Simulation summary

| Crystal | Symmetry | Functional | Remark | Calculated band gap [eV] | observed |
|---|---|---|---|---|---|
| PrCuO2 | R-3m | HSE06 | 4f levels left out | 3.72 | - |
| AgMgGaTe3 | Cm | HSE06+D3 | - | 1.15 | - |
| K$_3$InAs$_2$ | Ibam, No. 72 | r2SCAN+rVV10 | - | 0.96 | - |
| Ga$_8$BiSb$_7$ | F$\bar{4}$3m, No. 216 | HSE06 | - | 0.52 | - |
| La$_2$Zn$_6$Ge$_3$ | P$\bar{6}$2m, No. 189 | r²SCAN | - | 0.00 | - |
| SrCu2O2 | I41/amd | HSEsol | - | 3.09 | band gap 3.3 eV (tetragonal, direct) |
| DyTiGe | P4/nmm, No. 129 | r²SCAN | 4f levels left out | 0.00 | - |
| NaSnO(AsO4) | C2/c | HSE06 | - | 4.18 | - |
| cubic potassium niobate | - | r2SCANh | - | 2.72 | - |
| MgB9N | R-3m | an optimally tuned hybrid | - | 2.64 | - |
| platinum(II) sulfide (PtS) | P4$_2$/m, No. 84 | r2SCAN+rVV10 | - | 0.47 | PtS (tetragonal, B17, P42/mmc): optical gap 0.8 eV (polycrystal) |
| Sr$_{23}$NiNb$_4$O$_{32}$ | P1, No. 1 | r²SCAN | - | 0.27 | - |
| Sr$_2$(O$_2$)F$_2$ | C2/m, No. 12 | r²SCAN | - | 3.46 | - |
| Li$_2$Sn$_2$S$_3$ | C2/m, No. 12 | G0W0 with spin-orbit coupling | - | 0.97 | - |
| Pb$_{11}$InSn$_4$Te$_{16}$ | Cm, No. 8 | HSEsol | - | 0.00 | - |
| ordered Mg$_{0.5}$Hg$_{0.5}$S | P$\bar{4}$m2, No. 115 | r2SCAN+rVV10 | - | 1.51 | - |
| ordered Hf$_{0.875}$Ti$_{0.125}$O$_2$ | P2, No. 3 | r²SCAN | - | 3.92 | - |
| Sr$_8$HfTi$_7$O$_{24}$ | I4mm, No. 107 | HSE06 | - | 3.43 | - |
| Fe$_5$CoGa$_2$ | P$\bar{4}$m2, No. 115 | r²SCAN | - | 0.00 | - |
| Lu$_2$GeTe | R$\bar{3}$m, No. 166 | HSE06 | - | 0.00 | - |
| hexagonal Al$_4$SiC$_4$ | - | DD-r2SCANH | - | 2.24 | band gap 2.5 eV (hexagonal wurtzite-type Al4SiC4, phase modulated spectroscopic ellipsometry) |
| LaAsO4 | P21/c | HSE06 | - | 5.47 | - |
| Ge$_2$Sb$_2$Se$_5$ | P$\bar{3}$m1, No. 164 | HSE06 | - | 0.47 | - |
| Tm2Ti2O7 | Fd-3m | HSE06 | 4f levels left out | 4.51 | - |
| hexagonal tantalum diboride | - | r²SCAN | - | 0.00 | band gap 0 eV (metallic, no gap) |
| full-Heusler Ru$_2$TiSn | - | HSE06 | - | 0.67 | - |
| Ag$_2$CdSnSe$_2$S$_2$ | Pc, No. 7 | r2SCAN+rVV10 | - | 0.69 | - |
| ordered GeTe$_{0.8}$Se$_{0.2}$ | Imm2, No. 44 | r2SCAN+rVV10 | - | 0.47 | - |
| LiCa$_4$Ag$_3$ | Pmm2, No. 25 | r2SCAN+rVV10 | - | 0.00 | - |
| Mg$_8$Sn$_8$Sb$_{15}$Se | C2, No. 5 | HSEsol | - | 0.00 | - |
| Hg$_{15}$Cd$_{16}$RuO$_{16}$Se$_{16}$ | P1, No. 1 | r²SCAN | - | 0.00 | - |
| BiSb2Te4 | R-3m | r2SCAN+rVV10 | - | 0.00 | - |